First-principles data

When Tl2MgHfS4 (C2/c, monoclinic) is calculated with r2SCAN+rVV10, the net magnetic moment is 0.00 μB/atom. When BiCuOTe (P4/nmm, tetragonal) is calculated with r2SCAN+rVV10, the density is 8.99 g/cm³, the energy above competing phases is 23 meV/atom and the cohesive energy is 3.65 eV/atom. When NaClO3 (P213) is calculated with the Bethe-Salpeter equation (on r2SCAN's bands), the binding energy of the lowest singlet exciton by the Bethe-Salpeter equation is 3.252 eV, the height of the first bright exciton above the lowest singlet is 0.000 meV, the total oscillator strength of the first bright exciton is 0.17 per nm³, the best-polarised oscillator strength of the first bright exciton is 0.2 per nm³ and the height of the lowest singlet exciton above the lowest triplet is 1023.1 meV. When MnCl2 (Pnnm, orthorhombic) is calculated with r2SCAN+U, the density is 3.06 g/cm³. Measurements on MnCl2 (R-3m) find a density of 3 g/cm³ (298 K, X-ray lattice constants). We ran HSE on NaTl2Fe3O6 (P1, triclinic) and found that its calculated least direct gap is 3.46 eV. We ran r²SCAN on Pd3Tl2S2 (R-3m) and found that its volume is 20.2 Å³/atom. When FeGeP2 (I-42d, tetragonal) is calculated with r²SCAN, the net magnetic moment is 0.00 μB/atom. When Tl2HgI4 (P21/c, monoclinic) is calculated with r2SCAN+rVV10, the calculated band gap is 2.28 eV. We ran r2SCAN+rVV10 on ZrAsTe (P4/nmm) and found that its formation energy is -0.98 eV/atom. We ran LDA on Mg8Zr2As3Se7 (R3m, rhombohedral) and found that its formation energy is -1.19 eV/atom. We ran r2SCAN+rVV10 on MgSiTe3 (Pcca) and found that its volume is 34.0 Å³/atom. We ran r²SCAN on ThPaC2 (I41/amd, tetragonal) and found that its volume is 17.9 Å³/atom. We ran r²SCAN on Ca3NiMn6O16 (Cm, monoclinic) and found that its volume is 11.3 Å³/atom. When RhSnS (P21/c, monoclinic) is calculated with HSE, the calculated band gap is 0.55 eV. When NaTiVO4 (P21/m, monoclinic) is calculated with r²SCAN, the density is 3.62 g/cm³, the energy above competing phases is 18 meV/atom and the cohesive energy is 5.92 eV/atom. When CsFe2O4 (P-1, triclinic) is calculated with HSE, the band gap by HSE06 is 1.97 eV. When RbCd4Sb3 (Cmcm) is calculated with r2SCAN+rVV10, the shear modulus is 14 GPa and the Young's modulus is 37 GPa. We ran GGA-PBE on OsGaAl2 (P42/mnm) and found that its density is 7.22 g/cm³ and its cohesive energy is 4.85 eV/atom. When K4BeAs2 (R-3m, rhombohedral) is calculated with r2SCAN+rVV10, the net magnetic moment is 0.00 μB/atom. We ran r²SCAN on Ba2SrIrO6 (Fm-3m, cubic) and found that its volume is 15.7 Å³/atom. Measurements on Ba2SrIrO6 (R-3m) find a volume of 15.63 Å³/atom (298 K, diffraction). We ran r2SCAN+D4 on PCl2F (Pnma, orthorhombic) and found that its net magnetic moment is 0.00 μB/atom. When CoFeCr4S8 (F-43m) is calculated with r²SCAN, the volume is 17.5 Å³/atom. When SrCdHf2O6 (Imm2) is calculated with r2SCAN+rVV10, the net magnetic moment is 0.00 μB/atom. We ran HSE on Ca3Al2As4 (C2/c, monoclinic) and found that its calculated band gap is 1.73 eV. When TiNbSe4 (R3m) is calculated with r2SCAN+rVV10, the density is 5.69 g/cm³, the cohesive energy is 4.90 eV/atom and the states at Fermi level is 0.319 per eV per atom. When Mg2(CN2)Cl2 (C2/m, monoclinic) (nonmagnetic calculation) is calculated with r²SCAN, the shear modulus is 32 GPa and the Young's modulus is 83 GPa. We ran r2SCAN+rVV10 on dolomite-type BaTi(BO3)2 (R-3) and found that its bulk modulus is 111 GPa. When ordered Na0.75Li0.25 (R-3m, rhombohedral) is calculated with r²SCAN, the volume is 33.5 Å³/atom. When NiCN2 (P63/mmc, hexagonal) is calculated with r2SCAN+rVV10, the density is 4.24 g/cm³, the energy above competing phases is 26 meV/atom and the cohesive energy is 5.55 eV/atom. When KFeHgAs (P4/nmm, tetragonal) is calculated with r²SCAN, the volume is 26.2 Å³/atom. We ran r²SCAN on RuRh2PtAl4 (I4/mmm, tetragonal) and found that its density is 9.46 g/cm³, its energy above competing phases is 22 meV/atom, its cohesive energy is 5.73 eV/atom and its states at Fermi level is 0.24 per eV per atom. We ran r2SCAN+U on KVF4 (Cmcm, orthorhombic) and found that its net magnetic moment is 0.00 μB/atom.